Computed values

* ordered Hf<sub>1.5</sub>Zr<sub>0.5</sub>O (space group C2/m): PBEsol electronic density of states near the Fermi level (within about 0.4 eV) 0.407 states/eV per atom
* CaMnRuSi<sub>2</sub> (space group I-4m2), spins 120° spiral: HSE06 electronic density of states near the Fermi level (within about 0.4 eV) 0.378 states/eV per atom, maximum site-projected spin moment 3.408 μB
* Co<sub>3</sub>Si (space group Pm-3m), spins alternating (111) planes: PBEsol electronic density of states near the Fermi level (within about 0.4 eV) 1.533 states/eV per atom, maximum site-projected spin moment 0.000 μB, energy relative to the ferromagnetically initialized state 4.69 meV per Co atom
* In<sub>4</sub>SbAs<sub>3</sub>Ge<sub>4</sub>S<sub>4</sub> (space group R3m), on the lattice of In4SbAs3Sn4S4: MS0 electronic density of states near the Fermi level (within about 0.4 eV) 0.091 states/eV per atom
* ordered TaSe<sub>0.75</sub>S<sub>1.25</sub> (space group Cm), Cm order with 50% unlike pairs: TM electronic density of states near the Fermi level (within about 0.4 eV) 0.457 states/eV per atom
* Hf<sub>4</sub>GaO<sub>8</sub> (space group F-43m), -1.5% biaxial strain in the (001) plane, other dimensions held: HSE03 electronic density of states near the Fermi level (within about 0.4 eV) 0.205 states/eV per atom, strain energy per atom 5.483 meV atom⁻¹, mean in-plane stress (negative in compression) -3.966 GPa
* WGe<sub>2</sub> (space group Pnma): PBEsol electronic density of states near the Fermi level (within about 0.4 eV) 0.140 states/eV per atom
* tetragonal Sr<sub>3</sub>Ru<sub>2</sub>O<sub>7</sub>: PBEsol electronic density of states near the Fermi level (within about 0.4 eV) 0.472 states/eV per atom, near-E<sub>F</sub> spin polarization -14.25 %
* TaNb<sub>5</sub>C<sub>3</sub>Se<sub>6</sub> (space group Cm): r2SCAN+D3(BJ) electronic density of states near the Fermi level (within about 0.4 eV) 0.238 states/eV per atom, isotropic shear modulus μ (Hill approximation) 43.37 GPa, Young's modulus (Voigt–Reuss–Hill average) 107.9 GPa, Voigt-Reuss-Hill Poisson ratio ν<sub>VRH</sub> 0.244
* USb<sub>2</sub> (space group P4/nmm), +1% uniaxial strain along [110]: PBEsol electronic density of states near the Fermi level (within about 0.4 eV) 2.171 states/eV per atom, maximum site-projected spin moment 1.780 μB, strain energy per atom 1.292 meV atom⁻¹, stress along the uniaxial loading direction (positive for tension) 1.636 GPa [lab value: unstrained USb2 (P4/nmm): ordered moment 1.9 μB (single crystal, for U, elastic neutron scattering)]
* Ruddlesden–Popper Sr<sub>3</sub>V<sub>2</sub>O<sub>7</sub> (space group I4/mmm), at 4.5 GPa: MS-B86bl electronic density of states near the Fermi level (within about 0.4 eV) 0.326 states/eV per atom, near-E<sub>F</sub> spin polarization 87.51 %, maximum site-projected spin moment 1.000 μB
* Mo6Al7 (space group R-3m): TM electronic density of states near the Fermi level (within about 0.4 eV) 0.566 states/eV per atom
* Re<sub>3</sub>ZrS<sub>4</sub>Te<sub>4</sub> (space group R3m): r²SCAN electronic density of states near the Fermi level (within about 0.4 eV) 0.416 states/eV per atom
* VWO<sub>4</sub> (space group Pmc2<sub>1</sub>): r2SCAN+rVV10 electronic density of states near the Fermi level (within about 0.4 eV) 0.258 states/eV per atom, near-E<sub>F</sub> spin polarization 39.02 %, maximum site-projected spin moment 1.505 μB
* ordered Ti<sub>2</sub>Zn<sub>0.5</sub>Cd<sub>0.5</sub> (space group Pmmn): HSE06 electronic density of states near the Fermi level (within about 0.4 eV) 0.453 states/eV per atom
* Sn<sub>2</sub>Ta<sub>2</sub>SSe<sub>7</sub> (space group P3m1), -0.8% biaxial strain in the (0001) plane: MS0 electronic density of states near the Fermi level (within about 0.4 eV) 0.309 states/eV per atom